Calculated properties

LaZnAl (C2/m); BEEF-vdW; density of states within about 0.4 eV of the Fermi level: 0.638 states/eV per atom
sodium silicide (NaSi6) (Cmcm); MACE-MPA-0 (machine-learned potential) (remark: doubtful: it relaxed to a cell whose proportions differ from the given one's by over 8%); bulk modulus: 65 GPa [experiment: bulk modulus = 87 GPa (powder, synchrotron X-ray diffraction in a diamond anvil cell)]
clinopyroxene SrCoGe2O6 (001) surface, 7.9 Å thick film; HSE06 (remark: doubtful: the result may have an error that comes from the set-up or the analysis); largest spin moment on one atom: 2.692 μB
W-Fe-Al compound WFe5Al4 (P4/mmm); PBEsol; elastic constant C13: 164.8 GPa; elastic constant C33: 313.2 GPa; elastic constant C44: 136.1 GPa; largest spin moment on one atom: 0.779 μB; Poisson's ratio (Hill average): 0.282; longitudinal speed of sound in a polycrystal: 6.523 km/s
cubic Laves phase TaCo2, Cr on the Ta site, site fraction 1/8; LDA; density of states within about 0.4 eV of the Fermi level: 1.545 states/eV per atom; spin polarisation near the Fermi level: -4.94 %; net spin moment of the cell: 5.564 μB; largest spin moment on one atom: 2.076 μB
A15 V3Al, Mo on the Al site, site fraction 1/8; r²SCAN+rVV10; density of states within about 0.4 eV of the Fermi level: 1.216 states/eV per atom; spin polarisation near the Fermi level: -6.62 %; net spin moment of the cell: 7.788 μB; largest spin moment on one atom: 0.278 μB
La-Zn-Ga compound LaZn2Ga (Pmma); SevenNet-0 (machine-learned potential); volume: 20.6 Å³/atom
Ag2Cu3F8 (C2/m), (110) surface, 5.1 Å film; PBEsol; largest spin moment on one atom: 0.680 μB
titanium tantalum niobium carbide (TiTa2NbC4) (P4/mmm), (110) facet, 11.0 Å thick film; PBEsol; surface energy: 1.83 J/m2
Ca-Bi compound CaBi, (10-10) thin film, approximately 13 Å thick; r²SCAN (remark: doubtful); work function: 2.69 eV
SnGe14Si (R3m), neutral Cu interstitial, 48-atom cell, from the pure elements; LDA (remark: doubtful: it includes the strain energy of another functional's geometry); formation energy: 1.50 eV
Ga4C3 (C2/m); r²SCAN0; median energy of the optical transitions: 6.748 eV
AuNiSb (F-43m), Pt substituting for Au, 1 in 8; HSE06; density of states within about 0.4 eV of the Fermi level: 0.412 states/eV per atom
calcium aluminum selenide (CaAl2Se4) (Cccm), neutral Al interstitial, 28-atom simulation cell, with respect to the elemental phases; PBEsol+D3(BJ) (remark: doubtful: it includes the strain energy of another functional's geometry); formation energy: 2.16 eV
potassium lanthanum sulfide (KLaS2) (R-3m), (11-20) facet, 12.7 Å thick film; HSE06; mean distance to the nearest neighbour: 2.892 Å; distance between the film's outermost nuclei: 10.69 Å; shortest distance between two atoms: 2.739 Å
Fe-Co-Al compound FeCo5Al4, (110) thin film, ~8 Å thick, outermost Al replaced by Zn; PBEsol; mean distance to the nearest neighbour: 2.389 Å; height between the outermost atoms: 6.304 Å; distance from a replaced site to the nearest atom of the rest of the film: 2.457 Å
cesium copper silver oxide (Cs2CuAgO2) (Fmmm); MACE-MPA-0 (machine-learned potential); transverse speed of sound in a polycrystal: 1.182 km/s; elastic Debye temperature: 132.4 K
cadmium tantalum oxide (Cd2Ta2O7) (C2/m); r²SCAN-L (remark: doubtful: it includes the strain energy of another functional's geometry); formation energy: -2.36 eV/atom
nickel niobium oxide (NiNbO4) (I41md); r²SCAN+rVV10; largest spin moment on one atom: 0.962 μB
hexagonal Gd2O3, H on the O site (4-fold site), site fraction 1/18; PBEsol; lattice constant a: 3.699 Å; lattice constant c: 5.844 Å; mean distance from the doped site to its 4 nearest neighbours: 2.307 Å; change in volume per atom: -0.015 %
MgCN2 (Pnma), O on the N site (site 2 of 2), site fraction 1/16; r²SCAN; calculated widest gap near the Fermi level: 1.874 eV; calculated gap between filled and empty levels: 1.874 eV
rubidium selenide (RbSe) (P31m), Bi on the Se site (site 2 of 2), site fraction 1/18; r²SCAN; net spin moment of the cell: 1 μB; largest spin moment on one atom: 0.315 μB
Co-Ni-Al compound Co2NiAl (P4/mmm), Ga on the Al site, site fraction 1/8; PBEsol; density of states within about 0.4 eV of the Fermi level: 1.187 states/eV per atom; spin polarisation near the Fermi level: -62.28 %; net spin moment of the cell: 22.61 μB; largest spin moment on one atom: 1.350 μB
tin selenide (Sn2Se3) (R-3c), (0001) facet, 6.5 Å thick film; HSEsol; calculated band gap: 1.07 eV